Calculated properties

With HSE06, we obtain for MgCd2HgTe4 [R3m] an a of 4.628 Å, a lattice parameter c of 45.22 Å, a volumetric mass density of 5.703 g/cc, an average distance from each atom to its closest neighbor of 2.825 Å and a min. internuclear distance of 2.802 Å. Calculations on trigonal TiSi₂NbC₄ [P3m1] with r2SCAN yield an a of 3.193 Å and a lattice parameter c of 10.87 Å. With r2SCAN, we obtain for alpha-Ti₃AlC₂ an a of 3.069 Å and a lattice parameter c of 18.63 Å. In experiments on Ti3AlC2 (P63/mmc), a = 3.075, c = 18.567 Å (312 MAX phase, hexagonal, 300 K, powder XRD). Calculations on Cr on the Ge site (Cr_Ge) in hexagonal Y₅Ge₃ [P6₃/mcm] (1-in-12 replacement) with r2SCAN yield an a of 8.515 Å, a lattice parameter c of 6.441 Å, an average distance from the dopant site to its 11 nearest neighbors of 3.222 Å and a ΔV_atom/V_atom of 0.743 %. Calculations on orthorhombic Sr₃Cu₂O₅ [Immm] with r2SCAN yield an a of 3.485 Å, a b lattice parameter of 3.925 Å and a lattice parameter c of 20.39 Å. Calculations on Y2Ir4RhB4 [Fmmm] with r2SCAN yield an a of 5.486 Å, a b lattice parameter of 9.682 Å and a lattice parameter c of 11.35 Å. With r2SCAN, we obtain for rhombohedral AgGaTe₂ [R3m] an a of 4.477 Å and a lattice parameter c of 21.65 Å. With r2SCAN+D3(BJ), we obtain for Bi on the Te site (Bi_Te) (next to 1 Hg and 3 Zn) in monoclinic ordered Hg₀.₅Zn₀.₅S₀.₅Te₀.₅ [P2] (1-in-6 replacement) an a of 7.426 Å, a b lattice parameter of 4.158 Å, a lattice parameter c of 9.608 Å, an average distance from the dopant site to its 4 nearest neighbors of 2.781 Å and a ΔV_atom/V_atom of 1.575 %.